Computed values

Formula, Symmetry, Method, Remark, Result, expt.
spinel-type K2CdC4N4, -, MS2, -, lattice parameter a 12.894 Å, a = 12.84 Å (spinel)
KEuSiS4, P21, HSE06, -, lattice parameter a 6.535 Å; unit-cell parameter b 6.688 Å; unit cell dimension c 8.675 Å; lattice angle β 106.87 degrees, -
VAgK2S4, Fddd, vdW-DF-cx, -, lattice parameter a 5.722 Å; unit-cell parameter b 12.808 Å; unit cell dimension c 22.060 Å, "a = 5.807, b = 12.939, c = 22.296 Å (diffraction, on the paper's own axes)"
Ni12LaB6, Cmc21, vdW-DF3-opt2, -, lattice parameter a 9.563 Å; unit-cell parameter b 7.372 Å; unit cell dimension c 11.031 Å, "a = 9.598, b = 7.414, c = 11.075 Å (diffraction, on the paper's own axes)"
Re2O7, P212121, RPBE, it relaxed far from the starting structure, lattice parameter a 5.849 Å; unit-cell parameter b 13.772 Å; unit cell dimension c 17.740 Å, "a = 5.448, b = 12.508, c = 15.196 Å (diffraction, on the paper's own axes)"
smithsonite (ZnCO3), R-3c, BLYP, -, lattice parameter a 4.752 Å; unit cell dimension c 15.484 Å, "a = 4.653, c = 15.025 Å (calcite type (smithsonite), 299 K, X-ray diffraction)"
SnGa4Ba4Se12, P-421c, PBE, -, lattice parameter a 13.925 Å; unit cell dimension c 6.549 Å, "a = 13.607, c = 6.51 Å (tetragonal)"
α-SnS, Pnma, r²SCAN+rVV10, -, lattice parameter a 11.177 Å; unit-cell parameter b 3.956 Å; unit cell dimension c 4.444 Å, "a = 11.188, b = 3.977, c = 4.318 Å (295 K, powder XRD, on the paper's own axes)"
Ga3Pr3Ge2O10S3, P-62c, vdW-DF3-opt2, -, lattice parameter a 10.099 Å; unit cell dimension c 7.400 Å, -
Sb2O5, C2/c, rVV10, -, lattice parameter a 12.947 Å; unit-cell parameter b 4.902 Å; unit cell dimension c 5.535 Å; lattice angle β 103.66 degrees, "a = 12.65, b = 4.78, c = 5.42 Å (powder, X-ray diffraction, on the paper's own axes)"
Rb3Ti3O(PO4)3(P2O7), Pca21, HSE06+D3, -, lattice parameter a 18.168 Å; unit-cell parameter b 6.277 Å; unit cell dimension c 14.697 Å, "a = 18.297, b = 6.304, c = 14.794 Å (orthorhombic, single crystal, 296.15 K, single-crystal XRD, on the paper's own axes)"
tetragonal BaC2, I4/mmm, MS2, -, lattice parameter a 4.360 Å; unit cell dimension c 7.224 Å, "a = 4.4, c = 7.06 Å (C11 type)"
gaspéite (NiCO3), -, r²SCAN+D3, D3 may have made this false, lattice parameter a 4.585 Å; unit cell dimension c 14.563 Å, "a = 4.598, c = 14.723 Å (diffraction)"
cubic CaZrO3, Pm-3m, r2SCAN, -, lattice parameter a 4.110 Å, a = 4.02 Å (diffraction)
tetragonal SrC2, -, revPBE+D3, -, lattice parameter a 4.090 Å; unit cell dimension c 6.777 Å, a = 4.11 Å
NaLiHSiB3O8, P21/c, r²SCAN0, -, lattice parameter a 6.715 Å; unit-cell parameter b 13.728 Å; unit cell dimension c 7.640 Å; lattice angle β 124.18 degrees, -
monoclinic CsH2PO4, P21/m, AM05, -, lattice parameter a 4.909 Å; unit-cell parameter b 6.409 Å; unit cell dimension c 8.199 Å; lattice angle β 110.29 degrees, "a = 7.912, b = 6.383, c = 4.88 Å (X-ray diffraction, on the paper's own axes)"
SnAg2BaS4, I222, BEEF-vdW, -, lattice parameter a 6.935 Å; unit-cell parameter b 7.464 Å; unit cell dimension c 8.285 Å, "a = 6.885, b = 7.122, c = 8.136 Å (single crystal, single-crystal X-ray diffraction, on the paper's own axes)"
C15 V2Zr, -, BLYP, -, lattice parameter a 7.426 Å, a = 7.44 Å (hydrogen-free compound)
Fe2CoGa, F-43m, r2SCAN, -, lattice parameter a 5.736 Å, -
ErAu2, I4/mmm, MS2, -, lattice parameter a 3.643 Å; unit cell dimension c 8.866 Å, "a = 3.665, c = 8.932 Å (CaC2 type)"
rhodochrosite (MnCO3), -, LAK, -, lattice parameter a 4.796 Å; unit cell dimension c 15.697 Å, "a = 4.772, c = 15.637 Å (diffraction)"
MnPS3, C2/m, MS2, -, lattice parameter a 6.041 Å; unit-cell parameter b 10.467 Å; unit cell dimension c 7.182 Å; lattice angle β 106.01 degrees, "a = 6.083, b = 10.534, c = 6.801 Å (powder XRD refinement, on the paper's own axes)"
MgAgAs-type PdErSb, -, HSEsol, -, lattice parameter a 6.448 Å, "a = 6.472 Å (single crystal, single-crystal X-ray diffraction)"
Zn2SiO4-I, -, revTPSS, -, lattice parameter a 14.053 Å; unit cell dimension c 9.338 Å, "a = 13.94, c = 9.3 Å (willemite, 298 K)"
Zr2La2O7, Fd-3m, r²SCAN+D4, -, lattice parameter a 10.792 Å, a = 10.819 Å (powder XRD)
InYBa2Se5, Cmc21, PBE, -, lattice parameter a 4.301 Å; unit-cell parameter b 19.141 Å; unit cell dimension c 13.449 Å, "a = 4.252, b = 18.74, c = 13.271 Å (153 K, diffraction, on the paper's own axes)"
chalcopyrite AlAgTe2, -, LAK, -, lattice parameter a 6.528 Å; unit cell dimension c 12.220 Å, "a = 6.309, c = 11.85 Å (chalcopyrite, 298 K)"
orthorhombic perovskite ZrSrO3, Pnma, vdW-DF2, -, lattice parameter a 5.958 Å; unit-cell parameter b 8.371 Å; unit cell dimension c 5.902 Å, "a = 4.1 Å (perovskite, on the paper's own axes)"
CdI2-type MnI2, -, BEEF-vdW, -, lattice parameter a 4.215 Å; unit cell dimension c 7.274 Å, a = 4.15 Å (CdI2 type)
Y-123 (Cu3YBa2O7), -, HSEsol, -, lattice parameter a 3.800 Å; unit-cell parameter b 3.816 Å; unit cell dimension c 11.562 Å, "a = 3.813, b = 3.881, c = 11.63 Å (diffraction, on the paper's own axes)"
BaSi2O5, Pnma, r²SCAN+D4, -, lattice parameter a 13.519 Å; unit-cell parameter b 7.675 Å; unit cell dimension c 4.605 Å, "a = 13.53, b = 7.69, c = 4.63 Å (diffraction, on the paper's own axes)"